First-principles data

WTaNbRu<sub>3</sub> (space group P4mm) was studied in HSE12, where its calculated electronic band gap equals 0.00 eV.
Within HISS, Sn<sub>2</sub>Ge<sub>5</sub>Si (space group P3m1) (+3% uniaxial strain along [0001], other dimensions held) is found to have a calculated electronic band gap of 0.00 eV.
AgGa2Zn5 (space group C2/m) (on the lattice of AgGa2Al5) was studied in HSE03, where its calculated electronic band gap equals 0.00 eV.
GeO2 (space group Ima2) (+2% uniaxial strain along [100], other dimensions held) was studied in r²SCAN+SOC, where its calculated electronic band gap equals 4.33 eV. In the lab, unstrained GeO2 (rutile, P42/mnm) shows a band gap of 4.6 eV (single crystal, spectroscopic ellipsometry).
Pb<sub>2</sub>Zn<sub>3</sub>STe<sub>4</sub> (space group R3m) was studied in HSE06, where its calculated electronic band gap equals 0.92 eV.
Be<sub>4</sub>Te<sub>3</sub>O (space group P-43m) was studied in HSE06, where its calculated electronic band gap equals 0.59 eV.
Mo<sub>5</sub>RuCuAl (space group Pmm2) was studied in r²SCAN, where its calculated electronic band gap equals 0.00 eV.
ZrTi<sub>2</sub>S<sub>2</sub>Se<sub>4</sub> (space group P3m1) was studied in optB86b-vdW, where its calculated electronic band gap equals 0.00 eV.